Computed values

Q: What does PBE give for AlCu3 (space group Pmmm) (on the lattice of NiCu3) (remark: doubtful)?
A: The mean Fermi speed is 9.749 10⁵ m/s.

Q: What does PBEsol give for rhombohedral potassium metaniobate (uniaxial strain ε = +0.5% along [0001])?
A: The a is 5.650 Å, the c is 6.980 Å, the mass density is 4.646 g/cm^3, the mean distance to the closest neighbouring atom is 2.073 Å, the minimum distance from Nb to its nearest neighbors is 1.901 Å and the maximum distance from Nb to its first-shell neighbors is 2.116 Å.
When unstrained KNbO3 (Amm2) is measured, the density is 4630 kg/m³ (single crystal).

Q: What does PET-MAD-S 1.6 (machine-learned potential) give for HfNbC2 (space group P4/mmm)?
A: The elastic constant C44 is 139.2 GPa, the Poisson's ratio (Voigt–Reuss–Hill average) is 0.215, the polycrystalline longitudinal elastic wave velocity v_l is 6.846 km/s, the speed of sound (shear waves, polycrystal) is 4.127 km/s and the Θ_D (elastic) is 597.6 K.

Task: estimate the PET-OMAD-S (machine-learned potential) result for hcp Hf (space group P63/mmc) (remark: without LO-TO splitting).
Answer: highest Γ-point phonon frequency 116 cm⁻¹

Task: estimate the PBEsol result for δ′-NbN (space group P63/mmc).
Answer: lowest optical-branch frequency at the BZ center (negative for an imaginary mode) 176.0 cm⁻¹, phonon-limited in-plane resistivity ρ_ab at room temperature 15.83 μΩ·cm, phonon-limited resistivity along the c axis at room temperature 12.93 μΩ·cm, dimensionless electron–phonon coupling λ_el-ph 0.187 and electron MFP at room temperature 15.46 nm
Experiment gives NbN (fcc, Fm-3m) a resistivity of 78 μΩ cm. Experiment gives NbN (phase not stated) a resistivity of 60 μΩ cm (293 K) and an electron–phonon coupling constant of 0.95 (femtosecond pump-probe reflectivity).

Task: estimate the HSE06 result for layered lithium cobalt dioxide.
Answer: calculated E_gap 4.15 eV

Q: What does PBEsol give for ferroelectric lithium metaniobate (space group R3c) (16 GPa)?
A: The bulk modulus B_0 is 179 GPa.
Measurements on LiNbO3 (R3c) at ambient pressure find a bulk modulus of 112 GPa.

Q: What does PBE give for YB6 (space group Pm-3m) (at 2.5 GPa)?
A: The average DOS within approximately ±0.2 eV of the Fermi level is 0.119 states/eV per atom.

Q: What does PBE give for BN (space group F-43m) (-1.5% uniaxial strain along [110])?
A: The cell volume per atom is 5.9 Å3/atom.
Experiment gives unstrained BN (F-43m) a volume of 5.91 Å³/atom (diffraction).

Q: What does MACE-MPA-0 (machine-learned potential) give for ZrCu (space group P4/nmm)?
A: The cell volume per atom is 17.6 Å3/atom.

Task: estimate the HSEsol result for hexagonal dilithium peroxide (1.5 GPa).
Answer: calculated E_gap 4.38 eV
When LiO (P63/mmc) at ambient pressure is measured, the optical gap is 3.0 eV (powder, 295 K, UV/Vis diffuse reflectance).

Task: estimate the r2SCAN result for HfZr2N3 (space group I4/mmm).
Answer: average DOS within approximately ±0.2 eV of the Fermi level 0.293 states/eV per atom, shear modulus (VRH average) 158.3 GPa, E_VRH 396.4 GPa, elastic constant C11 471.6 GPa, elastic constant C12 217.1 GPa and elastic constant C13 119.3 GPa

Task: estimate the PBEsol result for cubic strontium difluoride ((110) in-plane biaxial strain of -1.5%).
Answer: mass density 4.425 g/cm^3, mean distance to the closest neighbouring atom 2.469 Å, minimum distance from Sr to its nearest neighbors 2.469 Å, maximum distance from Sr to its first-shell neighbors 2.498 Å and out-of-plane strain normal to (110) 1.316 %
In the lab, unstrained SrF2 (Fm-3m) shows a density of 4.24 g/cm³ (293 K).

Task: estimate the PBEsol result for γ-molybdenum monocarbide (space group P-6m2) (10 GPa).
Answer: volume change -2.529 %

Task: estimate the PBEsol result for magnesium monoxide (MgO).
Answer: Poisson's ratio (Voigt–Reuss–Hill average) 0.186, polycrystalline longitudinal elastic wave velocity v_l 9.527 km/s, speed of sound (shear waves, polycrystal) 5.915 km/s and Θ_D (elastic) 920.8 K
When it is measured, the Poisson's ratio is 0.18 (298 K), the longitudinal speed of sound is 9.696 km/s (rock salt, 293 K, Hill average of single-crystal constants, resonance), the transverse speed of sound is 6.03 km/s and the Debye temperature is 945 K (300 K, from elastic constants).

Q: What does LDA give for Ba2PI (space group R-3m)?
A: The Θ_D (elastic) is 186.4 K.